r2SCAN run on Ir3ZrB in Pm-3m, #221 finished: magnetic moment = 0.0 μB per atom
r2SCAN run on NiNdAs2 in P4/nmm, #129 (remark: 4f moments left out) finished: magnetic moment = 0.0 μB per atom
r2SCAN run on Cd2(HCO2)3(OH) in P1, #1 finished: magnetic moment = 0.0 μB per atom
r2SCAN+D4 run on AuSiSb in Cc, #9 finished: magnetic moment = 0.0 μB per atom
r2SCAN+U run on lanthanum nickel manganite (La2NiMnO6) in I4/m, #87 finished: magnetic moment = 0.5 μB per atom [measured: La2NiMnO6 (B-site ordered monoclinic double perovskite, P21/c): saturation moment per atom = 0.425 μB (ceramic, 10 K, SQUID-VSM magnetometry)]
r2SCAN run on BaTl3 in Pm-3m finished: magnetic moment = 0.0 μB per atom
r2SCAN run on PdY2BaO5 in P4/mbm, #127 finished: magnetic moment = 0.0 μB per atom
r2SCAN+rVV10 run on Bi5PdLi4 in P4/mmm, #123 finished: magnetic moment = 0.0 μB per atom